According to N12-SX, Br3INa (P-1, No. 2) has a calculated band gap of 2.62 eV. At the HSE12s level, a (10-10)-oriented surface of Ag7Au2 (P-62m, No. 189) (d_slab = 13.7 Å) shows a calculated band gap of 0.00 eV. As measured, bulk FeNb2O6 (columbite, Pbcn) has an optical gap of 2.08 eV (Fe2+ to Nb5+ charge-transfer transition). According to PBEsol+DMFT, a (010)-oriented surface of FeNb2O6 (C2/m, No. 12) (d_slab = 7.5 Å) has a calculated band gap of 1.69 eV. According to HSE06 hybrid DFT, Mo3W3Si2 (R32) has a calculated band gap of 0.00 eV. According to WC, an atomically thin sheet of HfS3SeZr (C2/m, No. 12) (N = 2 layers) has a calculated band gap of 0.74 eV. According to r2SCAN+D3(BJ)-ATM, a (100)-oriented surface of P3Pd2Pt2Sr2 (I-4m2, No. 119) (d_slab = 6.3 Å) has a calculated band gap of 0.00 eV. At the HSE06 hybrid DFT level, a (010)-oriented surface of As3Ga5PSb (Cm, No. 8) (d_slab = 6.0 Å) shows a calculated band gap of 0.78 eV. At the HISS level, the (010) surface of NbCoP (Pnma) (3.6 Å film) shows a calculated band gap of 0.00 eV. At the r2SCAN meta-GGA level, MgSSeZn (R3m, No. 160) shows a calculated band gap of 2.54 eV. At the HISS+SOC level, the (010) surface of La2OS2 (Cmc21) (7.6 Å film) shows a calculated band gap of 3.37 eV. At the r2SCAN meta-GGA level, a (311)-oriented surface of Ag3Pt (Pm-3m, No. 221) (d_slab = 6.0 Å) shows a calculated band gap of 0.00 eV. According to r2SCAN meta-GGA, a (001)-oriented surface of Al3GaGe2W3 (C2, No. 5) (d_slab = 13.3 Å) has a calculated band gap of 0.00 eV. According to r2SCAN meta-GGA, a (110)-oriented surface of F6KRb2Rh (Fm-3m, No. 225) (d_slab = 9.4 Å) has a calculated band gap of 2.22 eV. At the MVS level, the (101) surface of Sc8InS4 (I4/m) (3.4 Å film) shows a calculated band gap of 0.00 eV. According to HISS, a (100)-oriented surface of Ag3Ga2Sc2 (Cmmm, No. 65) (d_slab = 10.3 Å) has a calculated band gap of 0.00 eV. According to HSE12, GaGeSbSe (P3m1, No. 156) (remark: doubtful: the result may owe much to the strain of another method's geometry) has a calculated band gap of 1.22 eV. At the vdW-DF-cx level, Mo3Nb2W2 (C2/m, No. 12) shows a calculated band gap of 0.00 eV. Measurements on bulk O3SnZn (R-3) find an optical gap of 3.7 eV (at an unstated temperature, by optical absorption). At the r2SCAN meta-GGA level, a (0001)-oriented surface of ilmenite O3SnZn (d_slab = 4.7 Å) shows a calculated band gap of 3.08 eV. At the DD-RSH-CAM level, CaO3Pd (P6_322, No. 182) shows a calculated band gap of 5.08 eV. According to HSE06 hybrid DFT, a (100) film of Cu8Al (about 8 Å thick ({110} on the underlying cubic axes)) has a calculated band gap of 0.00 eV. At the BEEF-vdW level, Ag4MgNi4 (I4/mmm, No. 139) shows a calculated band gap of 0.00 eV. According to HSE06 hybrid DFT, a (110)-oriented surface of ordered Ta0.2Nb0.8Mo (P4/mmm, No. 123) (d_slab = 4.5 Å) has a calculated band gap of 0.00 eV. Measurements on bulk AuSn (B8_1, P63/mmc) find a band gap of 0 eV (a metal, no gap). According to DFT-LDA, a (110)-oriented surface of AuSn (Pm-3m, No. 221) (d_slab = 7.4 Å) has a calculated band gap of 0.00 eV. According to HISS, a (100)-oriented surface of Ga2Ti5Zn (I4/mmm, No. 139) (d_slab = 4.0 Å) has a calculated band gap of 0.00 eV. According to DFT (PBEsol), Mo3Ni4V8W (I4/mmm, No. 139) has a calculated band gap of 0.00 eV. At the DSH level, As2CoIrTi2 (P-4m2, No. 115) shows a calculated band gap of 1.02 eV. At the PBEsol+DMFT level, Co2Ni2InSb (P-6m2) (remark: not the ground state) shows a calculated band gap of 0.00 eV. At the HSE06 hybrid DFT level, a (10-10)-oriented surface of Al6La2Pd (P-3m1, No. 164) (d_slab = 21.0 Å) shows a calculated band gap of 0.00 eV. According to mTASK, GaInLa2O6 (C2/m, No. 12) has a calculated band gap of 4.77 eV. Measurements on bulk PtSn4 (orthorhombic PtSn4 type, Ccce) find a band gap of 0 eV (metallic, no gap). At the DFT (PBEsol) level, a (101)-oriented surface of PtSn4 (P4/nbm, No. 125) (d_slab = 8.5 Å) shows a calculated band gap of 0.00 eV. According to HSE03, a (001)-oriented surface of AuCl4K (P2_1/c, No. 14) (d_slab = 18.1 Å) has a calculated band gap of 2.49 eV. According to mBEEF, a (100)-oriented surface of AgSrTe3V (P2_1/m, No. 11) (d_slab = 7.6 Å) has a calculated band gap of 0.00 eV.